Within PBEsol, LaBiSc2O6 [R32] (at 7.5 GPa) is found to have a lattice constant a of 5.672 Å, a cell parameter along the c axis of 13.43 Å, a mass density of 7.105 g/cm3, an average nearest-neighbor distance of 2.102 Å and an average of the 6 shortest interatomic distances from the Sc site of 2.054 Å.
Within PBEsol, tetragonal scandium niobate [#115] (at 12 gigapascals) is found to have a lattice constant a of 3.433 Å, a cell parameter along the c axis of 5.014 Å, a mass density of 5.672 g/cm3 and an average nearest-neighbor distance of 1.995 Å.
Within PBE, cubic BFe$_{3}$Li$_{2}$ [#212] is found to have a lattice constant a of 6.410 Å.
Within PBEsol, V3Al [Pm-3n] is found to have a lattice constant a of 4.751 Å, a mass density of 5.567 g/cm3 and an average nearest-neighbor distance of 2.446 Å. Measurements on V3Al (Pm-3n) find a = 4.83 Å (X-ray powder diffraction).